Computed values

[r2SCAN] Pd₅CuBi₂ (Pmma): calculated band gap including spin-orbit coupling = 0.00 eV
[r2SCAN] Mg2RhAu (P4/mmm): plasma frequency ωp = 5.30 eV, rms electron group velocity at EF = 8.12 ×10⁵ m/s, interconnect figure of merit ρλ = 15.4 ×10⁻¹⁶ Ω m², minimum plasma frequency = 5.21 eV, ħω_p (max) = 5.35 eV, figure of merit ρλ along the optimal transport axis = 14.9 ×10⁻¹⁶ Ω m²
[r2SCAN] CoPd₁₂Zn₃ (P4/mmm): magnetic moment = 0.21 Bohr magnetons per atom
[r²SCAN+rVV10] InAl₄Sb₅ (Imm2): me* along c = 0.31 m_0, electron effective mass along the a axis = 0.33 m_0, electron effective mass along the b axis = 0.40 m_0
[HSE06] K₃PrHo₂Te₆ (C2/m) (remark: 4f levels left out): calculated smallest direct gap = 2.54 eV, calculated band gap including spin-orbit coupling = 1.60 eV, calculated SOC-corrected minimum direct gap = 2.41 eV
[r²SCAN+rVV10] AuSnGeAs (R3m): real part ε1 of the complex permittivity for 633 nm light = 3.3, imaginary part of the dielectric function at 633 nm = 14
[r²SCAN+U] GeVMoO₆ (Pc): mean atomic spin moment of vanadium including its induced spin density = 1 Bohr magnetons, mean atomic spin moment of molybdenum including its induced spin density = 2 Bohr magnetons
[r2SCAN] SrCu₂GaS₄ (I4̄2m): fractional change in magnetic moment per fractional change in volume = 1.48, bulk modulus (K) = 61.6 GPa
[r2SCAN] Sr₂AuAl₇ (P4mm): unscreened Drude plasma energy = 4.02 eV, minimum Drude plasma frequency over polarization directions = 2.19 eV, lowest plasmon energy ħω_pl = 12.86 eV, LSPR quality factor −ε′/ε″ (λ = 633 nm) = 0.03, solar absorptance of an opaque sample = 40 %, visible light transmittance of a 10 nm film = 17 %
[r2SCAN] VRu₂P (Cmcm), 99Ru Mössbauer resonance: δ(Ru) relative to metallic Ru = -0.28 mm/s, Ru quadrupole coupling constant = 0.36 mm/s, Vzz(Ru) = 4.69 ×10²¹ V/m², asymmetry parameter of the electric field gradient at Ru = 0.45
[r2SCAN] Ca4Ni3C4N (C2/m): Ca 3d partial density of states at the Fermi level per eV per Ca atom = 0.33, Ni 3d partial density of states at the Fermi level per eV per Ni atom = 0.29, C 2p partial density of states at the Fermi level per eV per C atom = 0.18, N 2p partial density of states at the Fermi level per eV per N atom = 0.17
[r²SCAN+U] Cs₃Li₂PuBr₈ (P3̄m1): valence band edge splitting ΔEv between spin channels = 0.01 eV, fully spin-polarised energy range at the bottom of the conduction band = 1.70 eV
[r2SCAN] Y₂CoAl₄Si₂ (I4/mmm): lightness (L*) = 73, CIELAB a* = 2, color parameter b* = 1, chroma C* = 3
[r²SCAN+U] KMnCl3 (P4/mbm): conduction-band effective mass = 1.10 m_0
[HSE06] CaBiAlO₄ (Cmcm): calculated VBM–CBM gap = 2.89 eV
[r²SCAN+rVV10] Hg₂CdTe₃ (Cc): number of 5p electrons per tellurium atom in filled states = 4.9, mean energy of the filled tellurium 5p states measured from the valence band edge = -2.31 eV
[r²SCAN+rVV10] CuAlSe2 (P42/m): single-crystal elastic constant C16 = 1.2 GPa
[HSE06] RbVO(SO₄)₂ (P2₁2₁2₁): calculated smallest direct gap = 3.22 eV, calculated band gap including spin-orbit coupling = 3.22 eV
[r2SCAN] BaAu₂Ga (Pmmn): average Bader volume of Ba = 28.1 Å3, average Bader volume of Au = 27.3 Å3, average Bader volume of Ga = 20.1 Å3
[r²SCAN+U] La2CoF8 (C2/m): single-crystal elastic constant C44 = 21.0 GPa, single-crystal elastic constant C55 = 56.3 GPa, single-crystal elastic constant C66 = 10.1 GPa, single-crystal elastic constant C15 = -16.7 GPa, single-crystal elastic constant C25 = 28.4 GPa, single-crystal elastic constant C35 = 9.7 GPa
[r²SCAN+rVV10] ZrF₄ (Ccce): volume = 12.0 Å³ per atom; vs lab value: ZrF4 (P42/m): volume 12.04 Å³/atom (293 K, diffraction)
[r2SCAN] TaV₄Mn₅ (P4/mmm): average Bader volume of Ta = 17.3 Å3, average Bader volume of V = 11.5 Å3, average Bader volume of Mn = 14.6 Å3
[r2SCAN] La₂MgAu₃Sn₄ (P4̄m2): density = 9.20 g/cc
[r2SCAN] TiP (P6₃/mmc): absorptive part of the interband relative permittivity at 3 eV = 14, absorptive part of the interband relative permittivity at 5 eV = 11